Calculated properties

Formula  Space group  System  Method  Remark  Result  lab value
orthorhombic Sc3InCr2O12  Amm2, No. 38  -  r2SCAN meta-GGA  -  mean atomic volume 11.8 Å^3/atom  -
hexagonal Hf6NiPd5Ga6  P-6, No. 174  close pair  HSE06 hybrid DFT  doubtful: it includes the strain energy of another functional's geometry  pair interaction energy E_int (negative values indicate attraction) -0.076 eV  -
monoclinic Y5Ga3Ge  Cm, No. 8  -  DFT (PBEsol)  -  mean atomic volume 23.7 Å^3/atom  -
tetragonal RuPt4Cu2Al  P4/mmm, No. 123  neutral copper vacancy (next to 4 Al and 8 Pt), 32-atom cell, from the pure elements  SOGGA  doubtful: it includes the strain energy of another functional's geometry  E_form 1.23 eV  -
rhombohedral BiNiF6  R-3, No. 148  cadmium replacing nickel, 1 in 4  r²SCAN+SOC  doubtful: the cells may differ in a second way, such as a distortion that only some of them made, so their differences needn't come from the stated change  total spin magnetic moment of the cell 2.004 μ_B; highest spin moment of any atom 0.883 μ_B  -
M-yttrium tantalate  -  -  HSE06 hybrid DFT  -  unit-cell parameter a 6.964 Å; unit-cell parameter b 10.95 Å; c-axis length 5.048 Å  b = 10.931 Å (powder X-ray diffraction, on the paper's own axes)
Ag4CuZn5  P4/mmm  (110) surface, 8.3 Å film  DFT (PBEsol)  doubtful  near-Fermi-level density of states (DOS, window half-width ≈ 0.2 eV) 0.219 states/eV per atom  -
ZnV2O6  C2  -  DFT (PBEsol)  -  median optical excitation energy 5.401 eV  -
hexagonal Y3AgAl3Ge2  P-62m, No. 189  -  r2SCAN meta-GGA  -  mean atomic volume 20.4 Å^3/atom  -
monoclinic Zn3Mo2O9  P21/m, No. 11  indium replacing molybdenum (site 2 of 2), 1 in 4  DFT-LDA  -  calculated maximum gap around the Fermi energy 2.672 eV; calculated energy of the lowest unoccupied state relative to the highest occupied state 0.000 eV  -
rhombohedral ZrSn2Se6  R-3, No. 148  two-dimensional (2D) nanosheet, 3 layers  HSE06+D3  -  E_vac − E_CBM 5.64 eV  -
tetragonal SrCa2Ga2  P4/mbm, No. 127  neutral strontium vacancy, 30-atom cell, from the pure elements  HSE06 hybrid DFT  doubtful: it includes the strain energy of another functional's geometry  E_form 0.95 eV  -